First-principles data

MoTa7 [R-3m], +1.2% uniaxial strain parallel to [1-100] by EAM (force field) → atomic volume 17.7 Å3/atom
manganese ditelluride [Pnnm] by DFT (r2SCAN) → net spin moment 0.00 Bohr magnetons per atom
Cu3K2RbP2 [R-3m] by DFT-PBEsol → atomic volume 22.9 Å3/atom
C18H12Br4 [P-1], at a pressure of 8 GPa by r2SCAN+D3(BJ) → atomic volume 9.4 Å3/atom
SnMoV2 [Ama2], biaxial ε_∥ = +1.5%, (010) plane by LAK (remark: doubtful: the average over energy may be far from the value at the Fermi level itself, and can even change the other way) → N(E) within ~0.2 eV of E_F 0.484 states/eV per atom
CdMgS2 [P3m1] by DFT-PBEsol → electron effective mass m* 0.19 m₀
VS2H [R3m] by rVV10 → electron effective mass m* 1.03 m₀
GdVO4 [I41/amd] by DD-RSH-CAM → net spin moment 1.17 Bohr magnetons per atom
SnCdTeSe [P4/mmm] by OFR2 → computed band gap E_g 0.00 eV
CaLaLiIn [P4/nmm] by DFT (r2SCAN) → mass per unit volume 4.202 g/cm3, mean nearest-neighbour distance 3.351 Å
Bi3Al4Sb [I4mm] by DFT (r2SCAN) (remark: doubtful: it relaxed to a cell whose proportions differ from the given one's by over 8%) → atomic volume 30.4 Å3/atom
laitakarite (Bi4Se3), -1.2% uniaxial strain parallel to [11-20] by vdW-DF3-opt2 → computed band gap E_g 0.00 eV
orthorhombic tungsten monoboride, biaxial ε_∥ = +1.2%, (001) plane by PET-OMAD-S (machine-learned potential) → atomic volume 10.4 Å3/atom; vs expt.: unstrained WB (I41/amd): volume = 10.27 Å³/atom (diffraction)
C6H6I2N2O [P-1] by DFT (LDA) (remark: doubtful) → reciprocal of the direction-averaged inverse hole effective mass 4.118 m₀
Cs2LiNF6 [Fm-3m], at 3 GPa by r2SCANh → computed band gap E_g 3.91 eV
lithium metagermanate [Imm2] by r2SCAN+D3(BJ)-ATM → reciprocal of the direction-averaged inverse hole effective mass 2.193 m₀
TlLiNaPO4 [I-4] by r2SCAN+D3(BJ) (remark: doubtful) → reciprocal of the direction-averaged inverse hole effective mass 0.912 m₀
Zn2Li2Sr3As4 [P-3m1] by DFT (r2SCAN) → ΔH_f -1.02 eV/atom
As2TeSeBr2 [Pm] by TASK → electron effective mass m* 0.65 m₀
AgAu6Nb [C2/m], -3.6% axial strain along [001] at fixed cross-section by r2SCAN-L → N(E) within ~0.2 eV of E_F 0.456 states/eV per atom
Ru2TaZr [P4/mmm], -1.2% uniaxial strain parallel to [100] by PET-OMat-S (machine-learned potential) → atomic volume 16.7 Å3/atom
C7H5Br2NO2 [P-1], -3% uniaxial strain parallel to [001] by rVV10 → reciprocal of the direction-averaged inverse hole effective mass 3.026 m₀, elastic strain energy 0.167 meV per atom, tension-positive uniaxial stress -0.156 GPa
CoFe6 [R-3m], at a pressure of 4.5 GPa by MACE-MPA-0 (machine-learned potential) → atomic volume 11.6 Å3/atom
VTiSnN4 [Cmc21] by DFT (r2SCAN) → ΔH_f -0.67 eV/atom